DFT results

We ran PBEsol on the (0001) surface of Cu5Al2 [R-3m] (14.3 Å film) and found that its work function is 4.97 eV.
When tetragonal LuFe₄Al₈ [#139] is calculated with r²SCAN, the lattice constant a is 8.658 Å and the lattice constant c is 4.979 Å. When it is measured, a = 8.687, c = 4.982 Å (CeMn4Al8 type).
We ran SevenNet-l3i5 (machine-learned potential) on rhombohedral SrPdF₆ [#166] and found that its elastic constant C44 is 20.86 GPa, its Poisson's ratio (Hill average) is 0.391, its longitudinal speed of sound in a polycrystal is 3.767 km/s, its transverse speed of sound in a polycrystal is 1.593 km/s and its elastic Debye temperature is 223.2 K.
We ran PBEsol on tetragonal LiNbWO₆ [#113] and found that its lattice constant a is 4.685 Å, its lattice constant c is 9.264 Å, its density is 6.200 g/cm³, its mean distance to the nearest neighbour is 1.891 Å and its shortest distance between two atoms is 1.763 Å. Experiment gives it a = 4.682, c = 9.275 Å (diffraction).
When tetragonal MgAuZn₂ [#139] is calculated with LDA (remark: doubtful: it includes the strain energy of another functional's geometry), the formation energy is -0.27 eV/atom.
When hexagonal Zr₃Ni₄Si₂ (10-10) [#189] (thickness t = 21.8 Å) is calculated with vdW-DF3-opt1, the density of states within about 0.2 eV of the Fermi level is 0.951 states/eV per atom.
We ran PBEsol on hexagonal YZrCu₂Ga₂ (11-20) [#187] (thickness t = 4.2 Å) and found that its surface energy is 1.74 J/m2.
When an In-for-Sn substitution in monoclinic Au₅Ag₅Sn₂ [#12] (sublattice concentration 1/6) is calculated with AM05, the density of states within about 0.4 eV of the Fermi level is 0.288 states/eV per atom.
We ran r2SCAN+rVV10 on tetragonal YC₂ (001) (thickness t = 6.1 Å) and found that its work function is 4.29 eV.
We ran r2SCAN+SOC on trigonal SrLaCu₂Sb₂ [#164] (remark: doubtful: it includes the strain energy of another functional's geometry) and found that its formation energy is -0.88 eV/atom.
We ran r²SCAN on triclinic In₃Ga₅NAs₇ [#1] and found that its energy of mixing from Ga8NAs7 and In8NAs7 in the R3 structure is 42.70 meV/atom.
We ran HSE06 on Br substituting for O (site 1 of 3) in YCrO4F [C2/m] (1 in 16) and found that its calculated widest gap near the Fermi level is 2.767 eV, its calculated gap between filled and empty levels is 2.767 eV, its net spin moment of the cell is 1 μB and its largest spin moment on one atom is 0.812 μB.
When tetragonal SrAuBi₂ [#129] is calculated with MACE-MPA-0 (machine-learned potential), the lowest optical phonon at the zone centre (negative if imaginary) is -38.56 cm⁻¹.
We ran r²SCAN on tetragonal Ti₂Nb₂CN₃ [#123] and found that its lattice constant a is 3.079 Å, its lattice constant c is 8.696 Å, its density is 6.761 g/cm³, its mean distance to the nearest neighbour is 2.156 Å and its shortest distance between two atoms is 2.135 Å.
When orthorhombic CaZnSO [#25] is calculated with MACE-MPA-0 (machine-learned potential), the formation energy is -1.59 eV/atom.
When a neutral La vacancy defect in tetragonal Mg₆LaIn₂ [#123] (supercell of 36 atoms) is calculated with r2SCAN-L, the density of states within about 0.4 eV of the Fermi level is 0.431 states/eV per atom.